monoclinic barium niobium nitride (Ba₂NbN₃) (space group C2/c); DFT (r2SCAN); enthalpy of formation: -1.26 eV per atom
orthorhombic lithium orthotantalate (Li₃TaO₄) (space group Pmn2₁); hybrid DFT (HSE06); calculated minimum direct band gap: 7.21 eV [measured: Li3TaO4 (alloy, Fm-3m): smallest direct gap 4.95 eV (diffuse reflectance)]
tetragonal KNaLaTaO₅ (space group P4/nmm); DFT (r2SCAN); density ρ: 5.51 g/cm³; energy above the convex hull of competing phases: -22 meV per atom; atomization energy per atom: 6.11 eV per atom
triclinic Zr₃N₃ICl₃ (space group P-1); r2SCAN+rVV10; density ρ: 4.13 g/cm³; energy above the convex hull of competing phases: 32 meV per atom; atomization energy per atom: 5.72 eV per atom
monoclinic gadolinium scandium osmium chloride (Gd₂Sc₂OsCl₄) (space group C2/c); DFT (r2SCAN); calculated minimum direct band gap: 0.77 eV
tetragonal gadolinium palladium phosphide (GdPd₂P₂) (space group I4/mmm); DFT (r2SCAN); total magnetic moment per atom: 0.00 Bohr magnetons per atom
tetragonal TaFe₃ intermetallic (space group P-4m2); DFT (r2SCAN); calculated band gap Eg: 0.00 eV
CoF3 (space group I41/a); r2SCAN+U; energy of the lowest non-ferromagnetic order relative to the ferromagnetic state: -95 meV per magnetic atom
tetragonal platinum tin oxide (PtSnO₄) (space group I4₁md); DFT (r2SCAN); enthalpy of formation: -1.23 eV per atom
(C2H8N)2(Br2)Br2 (space group C2/m); r2SCAN+rVV10; frequency of the softest optical mode at the Brillouin-zone center: 44 1/cm; highest Γ-point phonon frequency including LO–TO splitting: 3179 1/cm
rhombohedral sodium manganese iodide (Na₂Mn₃I₈) (space group R-3m); r2SCAN+U+rVV10; density ρ: 4.43 g/cm³; energy above the convex hull of competing phases: 40 meV per atom
cubic Cu₄VPCl₆ (space group F-43m); r2SCAN+U; total magnetic moment per atom: 0.00 Bohr magnetons per atom
LaIrSi2 (space group Cmcm); DFT (r2SCAN); density ρ: 8.26 g/cm³; energy above the convex hull of competing phases: -5 meV per atom; atomization energy per atom: 6.11 eV per atom; Fermi-level density of states: 0.46 per eV per atom
orthorhombic IrSI (space group Pnma); r2SCAN+rVV10; volume: 24.0 Å3/atom
orthorhombic lithium iron nitride (Li₅Fe₂N₄) (space group I222); r2SCAN+rVV10; total magnetic moment per atom: 0.00 Bohr magnetons per atom
monoclinic bismuth manganese oxide (BiMn₇O₁₂) (space group Cm); r2SCAN+U; volume: 10.5 Å3/atom
cubic chromium iron cobalt silicide (CrFeCoSi) (space group F-43m); DFT (PBE); enthalpy of formation: -0.28 eV per atom
rhombohedral Rh₃Be₄ intermetallic (space group R-3m); DFT (r2SCAN); calculated band gap Eg: 0.00 eV
tetragonal zirconium cobalt silicide (ZrCo₂Si₂) (space group I4/mmm); DFT (r2SCAN); K: 200 GPa; G: 125 GPa; elastic modulus: 310 GPa
YbAl2O4Cl (space group P4/mmm); DFT (r2SCAN); enthalpy of formation: -2.69 eV per atom
orthorhombic strontium tin sulfide (Sr₂SnS₄) (space group Ama2); HSEsol; calculated band gap Eg: 3.62 eV
NaNiO2 (space group P21/c); r2SCAN+U; density ρ: 4.80 g/cm³ [measured: NaNiO2 (monoclinic low-temperature form, C2/m): density 4.72 g/cm³]
monoclinic YAsOSe₂ (space group C2/c); GW (G0W0@r2SCAN); calculated band gap Eg: 1.53 eV
orthorhombic titanium nickel phosphide (TiNiP) (space group Pnma); r2SCAN+rVV10, from the elastic constants; longitudinal sound velocity vl (polycrystalline average): 7.54 km/s; polycrystalline transverse sound velocity: 4.18 km/s; elastic Debye temperature: 601 K
ScMnGa (space group Imma); DFT (r2SCAN); volume: 17.1 Å3/atom
orthorhombic potassium mercury sulfide (K₂HgS₂) (space group Pbcm); DFT (r2SCAN); total magnetic moment per atom: 0.00 Bohr magnetons per atom
tetragonal thallium aluminum fluoride (TlAlF₆) (space group P4₁22), temperature: 300; self-consistent phonons (a learned potential corrected by r2SCAN, on DFT's structure as the potential relaxed it when warm); lowest static phonon frequency in the supercell at 300 K (SCPH, r2SCAN-corrected potential): 20 1/cm; static frequency of the softest cell-doubling mode at 300 K (SCPH, r2SCAN-corrected potential): 20 1/cm; static frequency of the lowest Γ-point optical phonon at 300 K from SCPH with an r2SCAN-corrected potential: 21 1/cm; anharmonicity score σ^A with quantum zero-point fluctuations at 300 K from SCPH using an r2SCAN-corrected machine-learned potential: 0.28; SCPH volume V at T = 300 K with an interatomic potential corrected to the r2SCAN level: 18.79 Å3/atom; F_vib(300 K, SCPH, r2SCAN-corrected MLIP): 18.0 meV per atom
monoclinic uranium platinum arsenide (UPtAs) (space group Cc); DFT (r2SCAN) (remark: the crystal is unstable); energy released on reaction with ice: 2.18 eV per molecule
tetragonal RbClF₄ (space group I4/mcm); r2SCAN+rVV10; volume: 18.1 Å3/atom
rhombohedral lithium manganese titanium oxide (LiMn₂Ti₃O₈) (space group R3m); DFT (r2SCAN); enthalpy of formation: -2.81 eV per atom
tetragonal EuGa₄ intermetallic (space group I4/mmm); DFT (PBE); enthalpy of formation: -0.45 eV per atom
trigonal vanadium manganese antimonide (VMnSb₂) (space group P-3m1); r2SCAN+rVV10; total magnetic moment per atom: 0.20 Bohr magnetons per atom